First-principles data

r2SCAN+SOC gives Zr4Zn3Al(110) surface (P4/mmm) (t_film = 4.3 Å) (remark: doubtful: it includes the strain energy of another functional's geometry) a surface energy of 1.71 J/m2.

r2SCAN+D3(BJ) gives a nanosheet of WMoS3Se (C2/m) (number of layers: 1) a theoretical smallest valence-to-conduction band gap at the same k-point of 1.746 eV.

DFT-r2SCAN predicts that HfZr4Zn(110) surface (P4/mmm) (t_film = 6.6 Å) has a nearest-neighbor distance averaged over all atoms of 2.929 Å, a film thickness t from the outermost nuclear positions of 4.819 Å and a minimum interatomic distance of 2.791 Å.

DFT-PBEsol gives MgScAu2Si2(11-20) surface (P-6m2) (t_film = 6.3 Å) a work function of 4.33 eV.

DFT (LDA) predicts that Y3NiSn5(10-10) surface (P-62m) (t_film = 19.9 Å) (remark: doubtful: it includes the strain energy of another functional's geometry) has a surface energy of 0.72 J/m2.

DFT-r2SCAN predicts that ZnCdHg6S4Te2Se2 (Cm) has a mass per unit volume of 7.068 g cm⁻³, a nearest-neighbor distance averaged over all atoms of 2.549 Å, an a-axis length of 14.84 Å, a b lattice parameter of 8.606 Å, a unit-cell edge length c of 8.661 Å and a β angle of the conventional unit cell of 125.2 degrees.

DFT-PBEsol predicts that In2AlNAs2 (I-4m2) has a Hill shear modulus of 33.61 GPa, a Hill-averaged Young's modulus of 88.32 GPa, an elastic stiffness constant C11 of 134.3 GPa, an elastic stiffness constant C12 of 42.96 GPa, an elastic stiffness constant C13 of 63.55 GPa and an elastic stiffness constant C33 of 103.7 GPa.

DFT-PBEsol predicts that ScCo2Sn (P4/mmm) has a volume of 14.4 Å³ per atom. When ScCo2Sn (Fm-3m) is measured, the volume is 14.81 Å³/atom (diffraction).

DFT-r2SCAN predicts that LuScNb2O8 (P2) has a mass per unit volume of 6.137 g cm⁻³, a nearest-neighbor distance averaged over all atoms of 1.952 Å, an a-axis length of 4.937 Å, a b lattice parameter of 5.680 Å, a unit-cell edge length c of 5.154 Å and a β angle of the conventional unit cell of 92.41 degrees.

WC gives indium(II) telluride (Pnnm) a theoretical band gap of 0.00 eV. In experiments on InTe (I4/mcm), the band gap is 0.22 eV (polycrystal, optical absorption).

DFT-r2SCAN predicts that Sc6Pd5In (C2/m) has a DOS within ~0.4 eV of EF of 0.654 states/eV per atom.

DFT-r2SCAN predicts that CaPtZn2 (R3m) has a theoretical band gap of 0.00 eV.

DFT-PBEsol gives CoPtGeSi (Pmc21) a DOS within ~0.4 eV of EF of 0.292 states/eV per atom.

DFT-r2SCAN predicts that Mg3Pd4Al (I4/mmm) has an a-axis length of 4.398 Å and a unit-cell edge length c of 12.63 Å.

DFT-PBEsol predicts that Li_Fe in ferrous sulphate (Pnma) (site fraction 1/8) has a theoretical electronic gap between occupied and empty levels of 0.000 eV.

vdW-DF-C09 predicts that Y2RhGa3(10-10) surface (P63/mmc) (t_film = 9.4 Å) (remark: doubtful: it includes the strain energy of another functional's geometry) has a surface energy of 1.44 J/m2.

DFT-HSE06 predicts that neutral V_Ga in GaAlS3 (R32) (relative to the pure elements, supercell of 40 atoms) (remark: doubtful: it includes the strain energy of another functional's geometry) has a ΔEf of 6.06 eV.

DFT-r2SCAN predicts that the (100) surface of Fe3RhPd2 (Cmmm) (5.7 Å film) has a DOS within ~0.2 eV of EF of 0.847 states/eV per atom, a spin polarisation in the vicinity of the Fermi level of -70.10 % and a maximum spin magnetic moment on a single atom of 3.372 μB.

DFT-PBEsol gives the (100) surface of Hf2Co2Au (P4/mbm) (6.9 Å film) (remark: doubtful) a DOS within ~0.2 eV of EF of 0.829 states/eV per atom.

DFT-r2SCAN predicts that Hg_Ga in Y2CuGa (P4/mmm) (site fraction 1/8) has a DOS within ~0.4 eV of EF of 0.635 states/eV per atom.

DFT-r2SCAN predicts that neutral V_Te (site 3 of 4) in a sheet of rhenium ditelluride (periodic cell with 36 atoms) has a VBM depth below vacuum of 4.60 eV.

DFT-PBEsol gives Si_Ge (site 3 of 3) in Sr2Pt3ZnGe4 (C222) (site fraction 1/12) a DOS within ~0.4 eV of EF of 0.419 states/eV per atom.

PBEsol+DMFT gives Pd9Ag2Sn (P4/mmm) a long-time d-shell moment in the paramagnet (maximum over sites) of 0.086 μB and a max. instantaneous d moment of 0.687 μB.

DFT-r2SCAN predicts that Ti5CuNi2 (I4/mmm) has a mass per unit volume of 6.113 g cm⁻³, a nearest-neighbor distance averaged over all atoms of 2.647 Å, an a-axis length of 6.087 Å, a unit-cell edge length c of 6.162 Å, an avg. distance from Ni to its 8 NNs of 2.647 Å and an avg. distance from Cu to its 8 NNs of 2.647 Å.